First-principles data

| formula | symmetry | case | theory | remark | result | lab value |
|---|---|---|---|---|---|---|
| baddeleyite-type hafnia | - | -2.25% biaxial strain in the (001) plane, other dimensions held | DFT (PBEsol) | - | softest optical mode frequency at q = 0 (negative if unstable) 121.8 cm-1; ε$_{∞}$ (isotropic average) 4.925; static refractive index n(0) averaged over directions 2.219 | HfO2 (monoclinic, P21/c): refractive index 2.01 (film, at 550 nm, spectroscopic ellipsometry); unstrained HfO2 (phase not stated): electronic permittivity 4 (refractive index squared) |
| NiAuAg$_{3}$In | P$\bar{6}$m2 | - | r2SCAN meta-GGA | - | calculated density 11.30 g/cm^3; average distance from each atom to its closest neighbor 2.685 Å; cell length a 4.600 Å; lattice parameter c 5.569 Å; average distance from the Ag site to the atoms in its nearest-neighbour shell 2.941 Å | - |
| Au$_{5}$Al$_{3}$ | Cmmm | on the lattice of Pt5Al3 | r2SCAN+SOC | - | density of states within about 0.2 eV of the Fermi energy 0.238 states/eV per atom | - |
| Rb$_{2}$SnBr$_{2}$I$_{2}$ | I4/mmm | - | DFT (PBEsol) | - | Θ$_{D}$ (elastic) 115.7 K | - |
| YAgO2 | P63/mmc | - | MACE-MPA-0 (machine-learned potential) | - | E$_{f}$ -2.40 eV/atom | - |
| HfSn3SSe7 | P3m1 | - | SevenNet-l3i5+D3(BJ) (machine-learned potential) | - | softest optical mode frequency at q = 0 (negative if unstable) 15.09 cm-1 | - |
| AgLi2IrH6 | P-3m1 | -1% biaxial strain in the (0001) plane | vdW-DF2 | - | calculated minimum direct band gap 2.929 eV | - |
| InAl$_{3}$PSb$_{3}$ | Pmm2 | - | DSH | - | calculated VBM–CBM gap 1.05 eV | - |
| GaScB$_{2}$N$_{4}$ | I$\bar{4}$m2 | - | optB88-vdW | - | E$_{f}$ -0.62 eV/atom | - |
| ReMoPAs$_{3}$ | Cm | - | HSE06 hybrid DFT | - | V/N 15.8 Å^3/atom | - |
| Pt$_{7}$Ni | Fm$\bar{3}$m | -3% uniaxial strain along [111] | HSE06 hybrid DFT | - | calculated VBM–CBM gap 0.00 eV | - |
| InSbSe | Cm | - | TM | - | harmonic average of the effective mass of holes over crystal directions 0.590 mₑ | - |
| Pb$_{2}$Y$_{2}$ZnW$_{2}$O$_{12}$ | R$\bar{3}$ | +1% biaxial strain in the (0001) plane | HSE06 hybrid DFT | - | calculated minimum direct band gap 3.725 eV | - |
| Cs$_{3}$SO$_{4}$F | I4/mcm | - | r2SCAN meta-GGA | - | elastic stiffness constant C$_{33}$ 51.01 GPa; elastic stiffness constant C$_{44}$ 15.01 GPa; Poisson's ratio (Voigt–Reuss–Hill average) 0.292; speed of sound (longitudinal, polycrystalline) 3.226 km/s; polycrystalline shear wave velocity 1.748 km/s; Θ$_{D}$ (elastic) 209.6 K | - |
| Ag$_{3}$AlS$_{4}$ | I$\bar{4}$2m | - | HSE06 hybrid DFT | doubtful: the average over energy may be far from the value at the Fermi level itself, and can even change the other way | density of states within about 0.2 eV of the Fermi energy 0.612 states/eV per atom | - |
| AlVNb2O8 | Cm | spins alternating (110) planes | TM | - | net magnetization 0.00 μB/atom | - |